DFT results

marcasite-type OsP2, (010) face, thickness t = 11.8 Å
functional: PBE
calculated band gap Eg: 0.53 eV
observed: OsP2 (Pnnm): optical gap = 1.2 eV (at 300 K, by optical reflectance, on a polycrystal)

tetragonal ordered Zr0.5Ti0.5Cu (space group P4/mmm, tetragonal), (110) face, thickness t = 6.7 Å
functional: PBE
surface energy per unit area: 1.68 J/m2